Calculated properties

Li2GeTeO6 in R3, no. 146, +2% equibiaxial strain in (0001); LAK; directional harmonic mean hole mass ⟨1/mh*⟩⁻¹: 2.462 m_e; total energy per atom referenced to zero strain: 6.737 meV atom⁻¹; average in-plane normal stress (+ tensile, − compressive): 5.820 GPa
wurtzite zinc sulfide, B4-type starting model; DFT (PBE); lowest zone-centre optic mode frequency (negative when imaginary): 67.00 cm⁻¹; ⟨ε∞⟩: 5.845; directionally averaged long-wavelength refractive index: 2.418; optical anisotropy Δn (ne − no): 0.023 [measured: ZnS (cubic, F-43m): electronic permittivity = 5.1 (298 K); ZnS (sphalerite, F-43m): refractive index = 2.37 (at 589 nm, mineral); ZnS (wurtzite, P63mc): size of the birefringence = 0.02]
Si5CGe4 in R3m, no. 160; DFT (r2SCAN); a-axis lattice constant: 3.775 angstrom; c: 46.55 angstrom; volumetric mass density: 3.841 g/cm3; mean nearest-neighbour distance: 2.267 angstrom; smallest first-neighbour distance of carbon: 2.016 angstrom; longest C bond length in the first coordination shell: 2.246 angstrom
cubic barium titanate in Pm-3m, no. 221, under uniaxial strain of -1.6% in the [110] direction; GW (G0W0 from PBE); calculated minimum direct band gap: 3.078 eV [measured: unstrained BaTiO3 (Pm-3m): band gap = 3.41 eV (thermal gap from high-temperature equilibrium conductivity (above 600 C), conductivity minimum vs PO2)]
Na2Be2AsSb in P-6m2, no. 187; LDA (VWN); electron effective mass m*: 0.45 m_e
antiperovskite Cr3GaN; DFT (PBEsol); density of states N(E) averaged over approximately EF ± 0.2 eV: 1.000 states/eV per atom; VRH shear modulus G: 126.9 GPa; Young's modulus (Voigt–Reuss–Hill average): 327.8 GPa; stiffness matrix element C11: 523.1 GPa; stiffness matrix element C12: 131.2 GPa; stiffness matrix element C44: 94.24 GPa
ordered SnS0.5Se0.5, ultrathin sheet, with the lattice vectors of Ge2SSe; PBE0@PBE; electron affinity χ: 2.64 eV
AgGa in Pm-3m, no. 221; DFT (r2SCAN); volume per atom: 17.3 A^3/atom [measured: volume = 15.94 Å³/atom (diffraction)]
Nb4CP3 in Pmmm, at 10 GPa; PET-MAD-S 1.6 (machine-learned potential); volume per atom: 14.4 A^3/atom
LaLuF6 in P2/m, no. 10, under uniaxial strain of +2.4% in the [010] direction; DFT (PBE); a-axis lattice constant: 4.481 angstrom; cell length b: 4.147 angstrom; c: 6.950 angstrom; volumetric mass density: 5.503 g/cm3; mean nearest-neighbour distance: 2.266 angstrom; smallest first-neighbour distance of lanthanum: 2.241 angstrom
MgZnO2 in R-3m; PBEsol+U (remark: without LO-TO splitting); highest phonon wavenumber at q = 0 (without LO–TO splitting): 537 cm⁻¹
WMoGe2Si2 in Amm2, no. 38; DFT (PBE) (remark: doubtful); density of states N(E) averaged over approximately EF ± 0.2 eV: 0.152 states/eV per atom
ordered PtSn0.5Si0.5 in Pmc2_1, no. 26; PET-OMAD-S (machine-learned potential); formation energy per atom: -0.56 eV/atom
Pt3Au in Cmmm, no. 65; DFT (r2SCAN) (remark: doubtful: it includes the strain energy of another functional's geometry); formation energy per atom: 0.06 eV/atom
TeMoSe6 in P4/mmm, no. 123; DFT (PBE); volumetric mass density: 4.020 g/cm3; mean nearest-neighbour distance: 2.505 angstrom; a-axis lattice constant: 7.444 angstrom; c: 5.199 angstrom; mean bond length between the Se site and its 2 nearest neighbours: 2.621 angstrom
BaPbZr2O6 in Amm2, no. 38, external pressure of 6 GPa; DFT (r2SCAN); a-axis lattice constant: 8.264 angstrom; cell length b: 5.850 angstrom; c: 5.897 angstrom; volumetric mass density: 7.257 g/cm3; mean nearest-neighbour distance: 2.155 angstrom; volume strain εV: -3.623 %
ordered Ga0.875Al0.125As in P-4m2, no. 115; HSE06@PBE; calculated minimum direct band gap: 1.399 eV
Ba2HfNbO6 in P4/mmm, no. 123; DFT (PBEsol); incompressibility: 177 GPa
CuInF4 in R-3m, no. 166; r²SCAN+rVV10; net spin moment: 0.02 μB/atom
Pd4AuAgSn4 in Pm, +3% shear strain between [100] and [010]; LAK; calculated bandgap: 0.00 eV
orthorhombic magnesium germanium nitride, -2.25% equibiaxial strain in (001); DFT (PBEsol); directional harmonic mean hole mass ⟨1/mh*⟩⁻¹: 0.625 m_e
Ti4ZnSnN2 in P-6m2, -1% biaxial strain in the (0001) plane; DFT-LDA; density of states N(E) averaged over approximately EF ± 0.2 eV: 0.544 states/eV per atom; total energy per atom referenced to zero strain: 2.918 meV atom⁻¹; average in-plane normal stress (+ tensile, − compressive): -3.003 GPa
TiMoAl4 in Amm2, no. 38; PET-OMat-S (machine-learned potential); incompressibility: 118 GPa
Cu2CdWO4 in I4mm, no. 107, external pressure of 16 GPa; DFT (PBEsol) (remark: doubtful); mean nearest-neighbour distance: 1.981 angstrom